Calculated properties

1. YNi2B2C (I4/mmm): r2SCAN0 volume 10.5 Å³ per atom
2. CsSbSe2 (P21/c): r2SCAN+D4 volume 36.0 Å³ per atom [experiment: volume 35.65 Å³/atom (diffraction)]